| Formula | Space group | System | Theory | Remark | Result | measured |
|---|---|---|---|---|---|---|
| Zn2SeTe | #156 | -2.4% uniaxial strain along [0001] | Stillinger-Weber (force field) | - | mean atomic volume 25.3 Å3/atom | - |
| TaNb6C7 | #166 | +3% uniaxial strain along [11-20] | PET-MAD-S 1.6 (machine-learned potential) | - | mean atomic volume 11.4 Å3/atom | - |
| LuPdZnAl | #216 | - | DFT (PBE) | without LO-TO splitting | highest Γ-point phonon frequency 203 cm-1 | - |
| PbSrTi2O6 | #99 | -1.5% uniaxial strain along [110] | DFT (PBE) | doubtful | c 8.389 Å | - |
| PtPdGe2 | #31 | +2% uniaxial strain along [100] | DFT (PBE) | - | largest Pd–ligand distance in the first coordination shell 3.033 Å; avg. transverse strain ε_T -0.736 % | - |
| Lu2ScZn9 | #164 | - | PW91 | - | DOS within ~0.4 eV of E_F 0.679 states/eV per atom | - |
| TiO2-II | Pbcn | - | DFT (PBE) | - | mean atomic volume 10.5 Å3/atom | TiO2 (P42/mnm): volume = 10.41 Å³/atom (diffraction) |
| Mo3ReS8 | #25 | - | rev-vdW-DF2 | - | mean atomic volume 17.7 Å3/atom | - |
| In4AlN3As2 | R3m | - | LAK | - | DOS within ~0.2 eV of E_F 0.078 states/eV per atom | - |
| PtPdSi | #194 | - | optB88-vdW | - | ΔE_f -0.32 eV per atom | - |
| tetragonal tungsten disilicide | - | -1% biaxial strain in the (001) plane | DFT (PBE) | - | ε_⊥ (normal to the (001) plane) 0.364 % | - |
| Cs2Pb2Br3I3 | Cmmm | +0.75% biaxial strain in the (010) plane | DFT (PBEsol) | - | largest Br–ligand distance in the first coordination shell 3.013 Å; ε_⊥ (normal to the (010) plane) -0.135 % | - |
| Cu2InGaO4 | #12 | at 2.5 GPa | DFT (PBEsol) | doubtful | hole effective mass (harmonic mean over directions) 2.745 m_e | - |
| Ta10Ge3Si3 | Fmm2 | +2% uniaxial strain along [100], other dimensions held | r2SCAN meta-GGA | - | ⟨d_NN⟩ 2.613 Å; smallest first-neighbour distance of tantalum 2.571 Å; largest Ta–ligand distance in the first coordination shell 3.210 Å | - |
| Ta2NbC3 | #26 | - | DFT (PBE) | - | ΔE_f -0.16 eV per atom | - |
| Hf2AgIn | #99 | - | PET-OMat-S (machine-learned potential) | - | K_0 86 GPa | - |
| YGaAl2O6 | #155 | - | DFT (PBE) | - | computed lowest direct bandgap 2.831 eV | - |
| rocksalt barium selenide | #225 | at 0.5 GPa | DFT (PBE) | - | computed band gap 1.92 eV | BaSe (NaCl type, Fm-3m) at ambient pressure: band gap = 3.42 eV (single crystal, 2 K, indirect, X conduction band to Gamma valence band) |
| Nb3TaC4 | #166 | - | PET-OMat-S (machine-learned potential) | - | lowest Γ-point phonon frequency excluding acoustic modes (imaginary reported as negative) 86.33 cm-1 | - |
| BaPbO2 | Pma2 | +2% uniaxial strain along [100] | rev-vdW-DF2 | - | largest O–ligand distance in the first coordination shell 2.248 Å; avg. transverse strain ε_T -0.550 % | - |
| BaMg2Bi2 | P-3m1 | -3% biaxial strain in the (0001) plane | DFT (PBE) | - | mean atomic volume 33.5 Å3/atom | unstrained BaMg2Bi2 (P-3m1): volume = 33.63 Å³/atom (diffraction) |
| Al6N5As | #6 | - | DFT (PBE) | - | DOS within ~0.4 eV of E_F 0.067 states/eV per atom | - |
| MgZnO2 | R-3m | - | DFT (PBEsol) | without LO-TO splitting | highest Γ-point phonon frequency 535 cm-1 | - |
| TaNbN2 | #187 | +3% biaxial strain in the (0001) plane | DFT (PBEsol) | - | cell length a 3.041 Å; c 5.446 Å; mass per unit volume 11.50 g/cm3; ⟨d_NN⟩ 2.219 Å; smallest first-neighbour distance of nitrogen 2.216 Å; largest N–ligand distance in the first coordination shell 2.227 Å | - |
| diamond-cubic germanium | #227 | - | DFT (PBEsol) | - | Hill shear modulus 47.46 GPa; E_VRH 115.6 GPa; relative energy ΔE vs. the lonsdaleite-type polymorph -17.17 meV/atom; Poisson's ratio ν_H in the Hill approximation 0.218; empirically estimated Vickers hardness 7.166 GPa; aggregate compressional wave velocity V_P 5.011 km/s | shear modulus = 52 GPa (300 K, sqrt(C44(C11-C12)/2) from single-crystal constants), Young's modulus = 138 GPa, Poisson's ratio = 0.28, Knoop hardness = 7.65 GPa, longitudinal speed of sound = 5400 m/s (low frequency) |
| Ru4Ge3Sn | #146 | +0.8% biaxial strain in the (0001) plane | DFT (PBE) | - | mean atomic volume 15.6 Å3/atom | - |
| TiN | Fm-3m | on the lattice of InN | PET-OMAD-S (machine-learned potential) | - | K_0 58 GPa | unstrained TiN (cubic, Fm-3m): bulk modulus = 325 GPa |
| SnSSe | Cm | - | PBE+D3(BJ) | doubtful | conduction-band effective mass 0.34 m_e | - |
| Al3BP4 | #215 | - | PBE0 | - | computed lowest direct bandgap 2.643 eV | - |
| HfSSe | #156 | - | optB88-vdW | - | lowest Γ-point phonon frequency excluding acoustic modes (imaginary reported as negative) 105.4 cm-1 | - |
| A15 Mo3Ga | - | - | DFT-LDA | - | DOS within ~0.2 eV of E_F 0.459 states/eV per atom | - |
| InAlGa2O6 | R3 | +3% uniaxial strain along [1-100] | DFT (PBE) | doubtful | hole effective mass (harmonic mean over directions) 2.109 m_e | - |